Calculated properties

Ni$_{2}$InGaO$_{5}$ (P-1, No. 2) | r2SCAN+U | net magnetization: 0.06 μ_B/atom
V$_{2}$Fe$_{3}$RuBeSi (Pmm2, No. 25), double counting: fixed, bands: pbesol, kelvin: 600 | PBEsol+DMFT at 600 K with a fixed double counting, paramagnetic | energy gap from paramagnetic DMFT: 0.0 eV | largest PM-state long-lived site magnetic moment along one axis calculated with DMFT: 0.07 μ_B | largest single-axis instantaneous local moment from dynamical mean-field theory: 1.74 μ_B
LiPaUO$_{6}$ (P321, No. 150) | r²SCAN | electronic part of the relative permittivity at the r²SCAN level: 5.30
Co$_{3}$Ni$_{4}$Pt (Pmmm, No. 47) | r2SCAN+DMFT at 600 K with a fixed double counting | minimum of the magnetic-ion character at the VBM and at the CBM (DMFT, 0 if gapless or if the gap is set by a wide band): 0.00 %
SnPO3Cl3 (C2/m) | r²SCAN (remark: the crystal is unstable) | ΔE for O$_{2}$ release: 5.21 eV per molecule
TiMoAl$_{6}$ (Cmmm, No. 65) | r²SCAN | K$_{0}$: 134 GPa
ZnAl$_{2}$SnO$_{6}$ (C2/m, No. 12) | r2SCAN+rVV10 | enthalpy of formation: -2.56 eV/atom
MgPtMoO$_{6}$ (P2$_{1}$/m, No. 11) | r²SCAN | net magnetization: 0.00 μ_B/atom
NbSn (Immm, No. 71), without spin polarization | r²SCAN | enthalpy of formation: -0.07 eV/atom
YAl$_{3}$N$_{4}$ (Cmc2$_{1}$, No. 36) | r²SCAN | calculated direct band gap: 1.55 eV
alpha2-trititanium aluminide | r²SCAN | cell volume per atom: 16.6 Å^3/atom [lab value: volume 16.72 Å³/atom (300 K, diffraction)]
VNi2Bi (P63/mmc) | r²SCAN | calculated VBM–CBM gap: 0.00 eV
GeRuO$_{4}$ (Cmmm, No. 65) | r²SCAN | cell volume per atom: 10.0 Å^3/atom
Ca$_{2}$NiAg (Imma, No. 74) | r²SCAN | ρ: 4.21 g/cm3 | energy above the convex hull of competing phases: 41 meV/atom | crystal binding energy relative to isolated atoms: 3.09 eV/atom | total density of states (TDOS) at E$_{F}$: 0.51 per eV per atom
Cu$_{3}$Be$_{2}$O$_{5}$ (P-4m2, No. 115) | r2SCAN+U | net magnetization: 0.00 μ_B/atom
Cr2GeO5 (C2/c) | r²SCAN | net magnetization: 0.00 μ_B/atom